DFT results

1T-CrTe2 (space group P-3m1); rev-vdW-DF2; lattice constant a: 3.796 Å; lattice constant c: 6.059 Å; density: 6.748 g/cm³; mean distance to the nearest neighbour: 2.683 Å; mean spacing of the layers: 6.059 Å; vs measured: a = 3.79, c = 6.1 Å (1T, quoted from earlier experiment)
YScGaN3 (space group #156), N-site C (next to 3 Ga and 3 Y), biaxial ε∥ = -3% on (0001), doping level 1/12; PBE; lattice constant a: 3.170 Å; lattice constant c: 7.922 Å; mean distance from the doped site to its 6 nearest neighbours: 2.265 Å; change in volume per atom: 0.490 %
InFeO3 (space group R32), Mn substituting for Fe, 1 in 8; PBE; lattice constant a: 5.343 Å; lattice constant c: 14.26 Å; mean distance from the doped site to its 6 nearest neighbours: 2.004 Å; change in volume per atom: -0.171 %
Sr2HfSnO6 (space group #12), Sn-site Al, on 1 of 4 sublattice sites; PBEsol; lattice constant a: 9.849 Å; lattice constant b: 5.700 Å; lattice constant c: 5.728 Å; mean distance from the doped site to its 6 nearest neighbours: 1.955 Å; change in volume per atom: -1.897 %
AlBN2 (space group #160); r²SCAN; lattice constant a: 2.853 Å; lattice constant c: 13.97 Å; density: 3.330 g/cm³; mean distance to the nearest neighbour: 1.643 Å; shortest distance between two atoms: 1.520 Å
Al4Se3S (space group R3m), Ga substituting for Al (site 1 of 4), 1 in 16; PBE+D3(BJ); lattice constant a: 3.691 Å; mean distance from the doped site to its 4 nearest neighbours: 2.493 Å; change in volume per atom: 0.044 %
Ge2BiSb3Te8 (space group #1), Sb-site Sn (next to 3 Sb and 3 Te), on 1 of 6 sublattice sites; PBEsol; lattice constant a: 4.227 Å; lattice constant b: 7.333 Å; lattice constant c: 13.52 Å; mean distance from the doped site to its 6 nearest neighbours: 3.098 Å; change in volume per atom: 0.418 %
NbAsP (space group #12); PBEsol; lattice constant a: 9.144 Å; lattice constant b: 3.322 Å; lattice constant c: 7.568 Å
alpha-cristobalite silicon(IV) oxide; PBE; lattice constant a: 5.083 Å; lattice constant c: 7.098 Å; vs measured: a = 4.969, c = 6.926 Å (powder, 303 K, diffraction)
GaAl5As6 (space group #25); r²SCAN; lattice constant a: 4.016 Å; lattice constant b: 12.05 Å; lattice constant c: 5.669 Å
Pb3ZrTi2O9 (space group #6), Ti-site In (6-fold site), on 1 of 4 sublattice sites; PBEsol; lattice constant a: 5.890 Å; lattice constant b: 3.965 Å; lattice constant c: 9.020 Å; mean distance from the doped site to its 6 nearest neighbours: 2.157 Å; change in volume per atom: 3.759 %
Ti3W3C5 (space group #8); PBEsol; lattice constant a: 5.256 Å; lattice constant b: 9.089 Å; lattice constant c: 5.282 Å
Ta2O5 (tantalum(V) oxide) (space group #65); LDA; lattice constant a: 3.821 Å; lattice constant b: 12.95 Å; lattice constant c: 3.848 Å; density: 7.706 g/cm³; mean distance to the nearest neighbour: 1.927 Å; shortest distance between two atoms: 1.895 Å; vs measured: Ta2O5 (rhombic): density 8.2 g/cm³
Pt3S2Se4 (space group #12), Se-site Bi, on 1 of 12 sublattice sites; PBE+D3(BJ); lattice constant a: 6.443 Å; lattice constant b: 11.17 Å; lattice constant c: 4.947 Å; mean distance from the doped site to its 3 nearest neighbours: 2.714 Å; change in volume per atom: 2.781 %
Al3NP2 (space group #156); PBEsol; lattice constant a: 3.604 Å; lattice constant c: 8.978 Å; density: 2.579 g/cm³; mean distance to the nearest neighbour: 2.131 Å; shortest distance between two atoms: 1.895 Å
β-PbO (space group Pbcm), Ga substituting for Pb, 1 in 16; r2SCAN+rVV10; lattice constant a: 5.919 Å; lattice constant b: 5.507 Å; lattice constant c: 4.655 Å; mean distance from the doped site to its 4 nearest neighbours: 2.042 Å; change in volume per atom: -1.340 %